Q: What does PET-OMat-S (machine-learned potential) give for ordered HgS0.5Te0.375Se0.125 in No. 156?
A: The E_f is -0.12 eV/atom.

Q: What does GFN1-xTB (tight binding) give for bronze-phase titanium dioxide (-0.8% (001) biaxial strain)?
A: The computed smallest valence-to-conduction band gap at the same k-point is 2.131 eV.
Experiment gives unstrained TiO2 (anatase, I41/amd) a smallest direct gap of 3.98 eV (experiment quoted from earlier work).

Q: What does PET-MAD-S 1.6 (machine-learned potential) give for TaNb2AsO10 in No. 6 (12 GPa)?
A: The volume per atom is 12.5 Å3/atom.

Task: estimate the DFT (PBE) result for ordered Hf0.25Zr0.75S2 in No. 111 (remark: doubtful: the cell is unstable against strain in DFT).
Answer: single-crystal elastic constant C11 132.9 GPa, single-crystal elastic constant C12 84.71 GPa, single-crystal elastic constant C13 78.11 GPa, single-crystal elastic constant C33 132.4 GPa and single-crystal elastic constant C44 -275.3 GPa

Q: What does DFT (PBE) give for NbRu3O8 in No. 148 (uniaxial [1-100] strain of -2.4%)?
A: The volume per atom is 9.9 Å3/atom.

Q: What does DFT (PBE) give for Mg2AsBr in No. 160 (2 GPa)?
A: The relative volume change is -7.717 %.

Task: estimate the DFT (r2SCAN) result for B1 lithium chloride (-2% (001) biaxial strain).
Answer: CBM effective mass 0.47 m0

Q: What does DFT (PBEsol) give for aluminum nitride (remark: without LO-TO splitting)?
A: The highest Γ-point phonon frequency is 715 cm^-1.
In experiments on AlN (F-43m), the highest zone-centre phonon is 646 cm⁻¹ (film, infrared spectroscopic ellipsometry).

Q: What does r²SCAN+rVV10 give for Sc4InAl2GaN8 in P2/m?
A: The CBM effective mass is 0.32 m0.

Task: estimate the PET-OMAD-S (machine-learned potential) result for In3Ga2AlN6 in No. 156.
Answer: volume per atom 13.3 Å3/atom

Q: What does rVV10 give for ScGe2GaTe5 in P3m1 (+2% biaxial strain in the (0001) plane, other dimensions held)?
A: The avg. NN distance rNN is 2.895 angstrom, the d_min(Sc–first shell) is 2.941 angstrom and the longest Sc bond length in the first coordination shell is 3.006 angstrom.

Q: What does PBE+rVV10L give for ordered Sc0.8Ga0.2N in No. 166?
A: The directionally averaged hole effective mass (harmonic mean) is 0.627 m0.

Q: What does DFT (LDA) give for GeSSe in No. 156?
A: The polycrystalline shear modulus in the Voigt-Reuss-Hill approximation is 20.91 GPa, the Hill Young's modulus EH is 54.35 GPa, the single-crystal elastic constant C11 is 127.7 GPa, the single-crystal elastic constant C12 is 59.05 GPa, the single-crystal elastic constant C13 is 23.34 GPa and the single-crystal elastic constant C33 is 36.61 GPa.

Task: estimate the DFT (LDA) result for YReOs2Si2 in No. 65 (1.5 GPa).
Answer: DOS within ~0.2 eV of EF 0.716 states/eV per atom

Task: estimate the rSCAN result for ordered Ge0.5SiSn0.5C in No. 8.
Answer: volume per atom 15.2 Å3/atom

Task: estimate the DFT (PBE) result for MnZnTe2 in No. 8 (-0.75% (010) biaxial strain).
Answer: a 7.465 angstrom, unit cell dimension b 4.432 angstrom, c-axis lattice parameter 7.610 angstrom, crystal density 5.241 g cm⁻³, avg. NN distance rNN 2.666 angstrom and d_min(Zn–first shell) 2.661 angstrom

Task: estimate the PBE+D3(BJ) result for SiO2 in P6222 (at 2.5 GPa) (remark: doubtful).
Answer: directionally averaged hole effective mass (harmonic mean) 2.721 m0

Q: What does DFT (PBEsol) give for GaAl2PAs2 in No. 8 (-2.25% (001) biaxial strain)?
A: The a is 12.84 angstrom, the unit cell dimension b is 3.874 angstrom, the c-axis lattice parameter is 5.685 angstrom, the crystal density is 3.943 g cm⁻³, the avg. NN distance rNN is 2.374 angstrom and the d_min(P–first shell) is 2.341 angstrom.

Q: What does DFT (PBEsol) give for ruthenium monosilicide in No. 198 (keeping the CoSi lattice)?
A: The lowest optical phonon frequency at Γ (imaginary shown as negative) is 210.4 cm^-1.

Task: estimate the DFT (PBEsol) result for NaMgAs in No. 129 (-2.25% (001) biaxial strain).
Answer: a 4.283 angstrom, c-axis lattice parameter 7.222 angstrom, crystal density 3.064 g cm⁻³, avg. NN distance rNN 2.774 angstrom, d_min(Na–first shell) 2.985 angstrom and longest Na bond length in the first coordination shell 3.594 angstrom
Experimentally, unstrained NaMgAs (P4/nmm) has a = 4.422 Å.

Task: estimate the DFT (r2SCAN) result for chromia in No. 167.
Answer: volume per atom 9.7 Å3/atom
As measured, it has a volume of 9.64 Å³/atom (diffraction).

Task: estimate the HSE06@PBE result for GaAl2N3 in No. 156 (+1% (0001) biaxial strain).
Answer: computed smallest valence-to-conduction band gap at the same k-point 4.019 eV
Experiment gives GaAl2N3 (alloy, P63mc) a band gap of 4.87 eV (film, optical transmittance and reflectance).

Task: estimate the DFT (PBEsol) result for tin dioxide in No. 152.
Answer: volume per atom 16.5 Å3/atom
Experimentally, SnO2 (P42/mnm) has a volume of 11.91 Å³/atom (diffraction).

Q: What does Tersoff (force field) give for GeSi3 in P3m1 (at 1 GPa) (remark: without LO-TO splitting)?
A: The highest Γ-point phonon frequency is 525 cm^-1.
Experimentally, Si0.75Ge0.25 (diamond-type random alloy, Fd-3m) has a highest zone-centre phonon of 502 cm⁻¹ (film, 300 K, Raman scattering).

Q: What does DFT (PBE) give for Cd2Bi2O7 in C2/m?
A: The bulk modulus B0 is 59 GPa.

Q: What does PET-OMAD-S (machine-learned potential) give for Hf3CN2 in No. 10 (+1% (100) biaxial strain)?
A: The strain energy per atom is 3.564 meV atom⁻¹ and the mean biaxial stress (tension positive) is 4.789 GPa.

Task: estimate the GW (G0W0 from PBE) result for Na2Li2Se3S in P3m1.
Answer: computed energy band gap 1.49 eV

Task: estimate the DFT (PBE) result for ordered Sn0.375Si0.625 in No. 15 (-3.6% [100] uniaxial strain, lateral dimensions fixed) (remark: doubtful).
Answer: CBM effective mass 0.28 m0

Q: What does PBE+D3(BJ) give for NbSSe in No. 160?
A: The E_f is -1.02 eV/atom.

Q: What does Stillinger-Weber (force field) give for ordered CdS0.5Se0.5 in No. 6 (uniaxial [100] strain of -0.5%)?
A: The strain energy per atom is 0.182 meV atom⁻¹ and the σ_uniaxial (tensile > 0) is -0.455 GPa.

Task: estimate the DFT (PBEsol) result for BaPbTi2O6 in No. 25 (remark: doubtful).
Answer: CBM effective mass 0.68 m0

Task: estimate the PBE+D3(BJ) result for ZrSnS3Se in P3m1.
Answer: volume per atom 22.6 Å3/atom